Compound	Space group	Case	Theory	Result	measured
Zn4SeTe3	Pmm2	-	DFT (LDA)	B0 59 GPa	-
tetragonal WO3	P4/ncc	-	BLYP	V/N 14.6 Å^3/atom	volume = 13.74 Å³/atom (diffraction)
PdPtBr4	Pc	-	DFT-PBEsol	G_VRH 6.88 GPa; Young's modulus E in the Hill approximation 17.03 GPa; VRH Poisson's ratio 0.238; longitudinal sound speed in the polycrystalline material 1.768 km/s; speed of sound (shear waves, polycrystal) 1.036 km/s	-
SnGeO4	Cmmm	+1.5% uniaxial strain along [010], other dimensions held	DFT (r2SCAN)	computed band gap 1.61 eV	-